DFT results

W₃Ni₂Al₄ (No. 21), under 2.5 GPa; PET-OMat-S (machine-learned potential); atomic volume 14.2 Å³ per atom
InGaNSb (No. 156); PET-OMAD-S (machine-learned potential); atomic volume 21.4 Å³ per atom
TaMoS₄ (No. 187), -0.75% (0001) biaxial strain; rev-vdW-DF2; atomic volume 18.4 Å³ per atom
CsCu₂Br₃ (No. 63), under 1 GPa; GGA-PBEsol; atomic volume 26.1 Å³ per atom; vs experimental value: CsCu2Br3 (Cmcm) at ambient pressure: volume 29.52 Å³/atom (diffraction)
cubic perovskite CaTiO₃; GGA-PBE; atomic volume 11.7 Å³ per atom; vs experimental value: CaTiO3 (Pnma): volume 11.17 Å³/atom (diffraction)
Li4AgCuBi2 (R3m); PET-MAD-S 1.6 (machine-learned potential); atomic volume 18.3 Å³ per atom
VSi (No. 38), -0.5% [001] uniaxial strain; GGA-PBEsol; atomic volume 12.8 Å³ per atom
GaNi₂Al (No. 225); GGA-PBE; atomic volume 12.2 Å³ per atom
CdZn4S5 (P3m1), +1% biaxial strain in the (0001) plane; SevenNet-l3i5+D3(BJ) (machine-learned potential); atomic volume 20.8 Å³ per atom
monoclinic Li₂ZrO₃ (No. 15), +1% (001) biaxial strain; MACE-MPA-0 (machine-learned potential); atomic volume 10.6 Å³ per atom
SnSSe (No. 156), -1.2% (0001) biaxial strain; CHGNet 0.3.0+D3(BJ) (machine-learned potential); atomic volume 23.2 Å³ per atom
GaAlBN₃ (No. 8), under 16 GPa; DFT-LDA; atomic volume 8.5 Å³ per atom
MoPt₂Si₃ (No. 26); PET-OMAD-S (machine-learned potential); atomic volume 14.5 Å³ per atom; vs experimental value: volume 14.57 Å³/atom (293 K, diffraction)
GeHfO₃ (No. 221), under 3 GPa; GGA-PBEsol; atomic volume 13.1 Å³ per atom
HfW2MoN4 (P-3m1), +3% biaxial strain in the (10-10) plane; GGA-PBE; atomic volume 11.0 Å³ per atom
CoNiSb₆ (No. 12); PET-OMat-S (machine-learned potential); atomic volume 24.1 Å³ per atom
RhCuAl₆ (No. 187), under 2.5 GPa; GGA-PBEsol; atomic volume 14.9 Å³ per atom
GeSi₃ (No. 42), -2% (100) biaxial strain; PET-MAD-S 1.6 (machine-learned potential); atomic volume 21.3 Å³ per atom
A15 V₃Ga; GGA-PBEsol; atomic volume 13.3 Å³ per atom
TaNbCr4 (F-43m); SevenNet-l3i5 (machine-learned potential); atomic volume 14.0 Å³ per atom
Sn (P4/nmm); DFT-LDA (remark: doubtful: this method may have relaxed the cell to another structure than the given one); atomic volume 25.7 Å³ per atom; vs experimental value: Sn (I41/amd): volume 27.05 Å³/atom (diffraction)
ThCr2Si2-type KNi₂Se₂, under 1.5 GPa; GGA-PBE; atomic volume 19.8 Å³ per atom; vs experimental value: KNi2Se2 (I4/mmm) at ambient pressure: volume 20.49 Å³/atom (300 K, diffraction)
RuCoSi₄ (No. 166), under 4.5 GPa; GGA-PBEsol; atomic volume 13.3 Å³ per atom
La₂NiS₄ (No. 139), -2% [001] uniaxial strain; GGA-PBE; atomic volume 23.0 Å³ per atom
orthorhombic LaGaO₃ (No. 62); GGA-PBE; atomic volume 12.3 Å³ per atom; vs experimental value: volume 11.74 Å³/atom (diffraction)
IrMn (No. 123), +1.2% (001) biaxial strain; SevenNet-l3i5 (machine-learned potential); atomic volume 13.1 Å³ per atom; vs experimental value: unstrained IrMn (P4/mmm): volume 13.53 Å³/atom (diffraction)
Sn₇Si (No. 156); SCAN; atomic volume 33.1 Å³ per atom
Pb₂AsTaS₆ (No. 12); GGA-PBE; atomic volume 23.1 Å³ per atom
La₃Ti₂N₃O₄ (No. 119), -3% (001) biaxial strain; GGA-PBE; atomic volume 13.2 Å³ per atom
La2TiRuO6 (P4/mmm); DFT-LDA; atomic volume 11.7 Å³ per atom
InGaScSb₃ (No. 107); MACE-MPA-0 (machine-learned potential); atomic volume 27.5 Å³ per atom
ReRu₉ (No. 187), +0.5% (0001) biaxial strain; MACE-MPA-0 (machine-learned potential); atomic volume 14.1 Å³ per atom